Calculated properties

GaHf7Ge15AsO48 (space group P1) was studied in r2SCAN, where its mass density equals 5.47 g cm⁻³, its ΔE vs. competing phases equals 99 meV per atom and its cohesive energy (E_coh) equals 5.67 eV per atom.
Within r2SCAN, TaZr₃C₄ (space group Pm3̄m, #221) is found to have a cell volume per atom of 12.5 Å3/atom.
Within r2SCAN, the (001) surface of HfTcSi2 (space group Pbam) is found to have a surface energy of 1.87 J/m^2.
Within LDA, a (202̄5)-oriented surface of ReW₃Zr₂ (space group R3̄m, #166) is found to have a workfunction of 4.14 eV.
Within r2SCAN, PtTiSi (space group F4̄3m, #216) is found to have a cell volume per atom of 16.8 Å3/atom.
Within r2SCAN+rVV10, In₂Y₃RbSe₆ (space group P1̄, #2) is found to have a mass density of 5.01 g cm⁻³ and a cohesive energy (E_coh) of 4.63 eV per atom.
Within r2SCAN+D4, BiCuS2 (space group C2/m) is found to have an elastic shear modulus of 22 GPa and an E-modulus of 57 GPa.
CdMgSe₂ (space group P4̄m2, #115) was studied in HSE06+D3, where its calculated smallest direct band-gap energy E_g,dir equals 2.59 eV, its calculated E_g (with SOC) equals 2.46 eV, its mass density equals 4.63 g cm⁻³ and its ΔE vs. competing phases equals 48 meV per atom.
FeSi (space group Pm-3m) was studied in r2SCAN, harmonic, where its min ω_opt(Γ) (r2SCAN, < 0 if imaginary) equals 335 cm-1, its highest zone-centre mode frequency from r²SCAN, neglecting LO–TO splitting equals 335 cm-1, its r2SCAN minimum phonon frequency ω_min over cell-doubling modes (< 0 if imaginary) equals 197 cm-1, its r2SCAN imaginary soft-mode frequency (most negative value, 0 if none) equals 0 cm-1, its r²SCAN maximum phonon frequency ω_max equals 514 cm-1 and its mean phonon wavenumber at the r²SCAN level equals 313 cm-1. When FeSi (cubic B20, P213) is measured, the highest zone-centre phonon is 454 cm⁻¹ (single crystal, 4 K, far-infrared reflectivity).
Within r2SCAN+rVV10, Sc₈K₂S₉ (space group P6₃/mmc, #194) is found to have a cell volume per atom of 20.2 Å3/atom.
CdTe (space group P6₄22, #181) was studied in DD-RSH-CAM with spin-orbit coupling, where its offset of the lowest direct gap above the band gap calculated with DD-RSH-CAM equals 0.05 eV.
Mg₃Tl₂Te₄ (space group P3̄m1, #164) was studied in r2SCAN+rVV10, where its bulk modulus K equals 32 GPa.
Within r2SCAN, the (310) surface of Sc5Rh2 (space group C2/c) is found to have a surface energy of 1.41 J/m^2.
Within r2SCAN, Al₂Re (space group Immm, #71) (NM calculation) is found to have an elastic shear modulus of 108 GPa and an E-modulus of 272 GPa.
Within r2SCAN+rVV10, a (0001)-oriented surface of ZrSc₂N₂ (space group P3̄m1, #164) is found to have a surface energy of 1.70 J/m^2.
Within HSE06, PbS (space group P21/c) is found to have a calculated smallest direct band-gap energy E_g,dir of 1.75 eV. Experiment gives PbS (rocksalt, Fm-3m) a smallest direct gap of 0.41 eV (300 K).
Within r2SCAN+rVV10, a (111̄)-oriented surface of NbKTe₂ (space group Cm, #8) is found to have a surface energy of 0.43 J/m^2.
Within r2SCAN+rVV10, GdVSb17As5S36 (space group P1) (remark: the magnetic order is undecided) is found to have a net magnetic moment μ of 0.15 μB/atom.
Within r2SCAN+rVV10, a (111)-oriented surface of Zn₄As₂Se (space group I4̄2d, #122) is found to have a surface energy of 0.55 J/m^2.
Pb₂RaTeSe₂ (space group P3̄m1, #164) was studied in r2SCAN, where its calculated smallest direct band-gap energy E_g,dir equals 1.58 eV.
Within HSE06, the neutral point defect V(O) in AlAgSi₂O₆ (space group C2/c, #15) (O-rich) is found to have a defect formation energy of 5.24 eV.
A (110)-oriented surface of Cs₃BAs₂ (space group C2/c, #15) was studied in r2SCAN+rVV10, where its surface energy equals 0.27 J/m^2.
LiNa₃F₄ (space group Pm3̄m, #221) was studied in TDDFT on the F centre (PBE0, in an embedded cluster), where its TDDFT ⟨E_abs⟩ of the F center equals 4.43 eV, its TD-DFT energy of the lowest component of the F-centre absorption band equals 4.43 eV and its TD-DFT splitting of the F-centre absorption band equals 0.00 eV.
Within PBEsol, rock-salt HfN (space group Fm3̄m, #225) is found to have a bulk modulus K of 286 GPa. When it is measured, the bulk modulus is 260 GPa.
PaLaO₄ (space group P4/mmm, #123) was studied in r2SCAN, where its net magnetic moment μ equals 0.00 μB/atom.
Within r2SCAN, Pd5Cd (space group Cmmm) is found to have an E_f of -0.20 eV per atom.
HfGeSe (space group P4/nmm, #129) was studied in r2SCAN+rVV10, where its net magnetic moment μ equals 0.00 μB/atom.
Ti₃₀N₃₁ (space group P3m1, #156) was studied in r2SCAN, where its bulk modulus K equals 294 GPa.
Within r2SCAN+D4, Nb₈TaC₃P₅SBr (space group P3m1, #156) is found to have an E_exf per unit area of 28.6 meV/Å^2 and an exfoliation energy without dispersion correction of 13.8 meV/Å^2.
PbCd₂Ti₁₀B₁₆ (space group Immm, #71) was studied in r2SCAN, where its elongation of the Wulff shape equals 1.01, its flatness of the crystal's equilibrium form equals 8.94, its area fraction of the dominant facet family in the Wulff shape equals 82 %, its area-averaged γ of the equilibrium crystal shape (ECS) equals 0.69 J/m^2 and its equilibrium morphology sphericity equals 0.46.
W₂Ta₂Sc₃CsO₁₆ (space group C2/c, #15) was studied in HSE06, where its E_f equals -2.91 eV per atom.
A (101)-oriented surface of TaTiCoO₆ (space group P4₂nm, #102) (NM calculation) was studied in r2SCAN+U (remark: may be polar), where its surface energy equals 1.64 J/m^2.